formula, symmetry, functional, calculated band gap [eV], measured
LiZnN, F-43m, r²SCAN+rVV10, 1.06, band gap 1.91 eV (at an unstated temperature)
LuB3C3, "P-62m, No. 189", r²SCANh, 0.89, -